Simulation summary

Ti3Pt in Pm-3n; HSE03; mean atomic volume: 15.8 Å3/atom [measured: volume 15.91 Å³/atom (diffraction)]
LiNd2O3H in Immm; PBEsol; mean atomic volume: 11.1 Å3/atom
WTeO6 in R-3; MACE-MPA-0 (machine-learned potential); mean atomic volume: 12.6 Å3/atom
AgHg2InSeS3 in Cm; mBEEF; mean atomic volume: 26.4 Å3/atom
Ba8S7O in P-3m1; PBEsol; mean atomic volume: 29.7 Å3/atom
Fe6Pt5Ni in Immm; PBEsol; mean atomic volume: 13.0 Å3/atom
MgSc2Pt2 in P4/mbm; TM; mean atomic volume: 18.9 Å3/atom
AmOCl in P4/nmm; PBEsol; mean atomic volume: 17.3 Å3/atom [measured: volume 18.08 Å³/atom (diffraction)]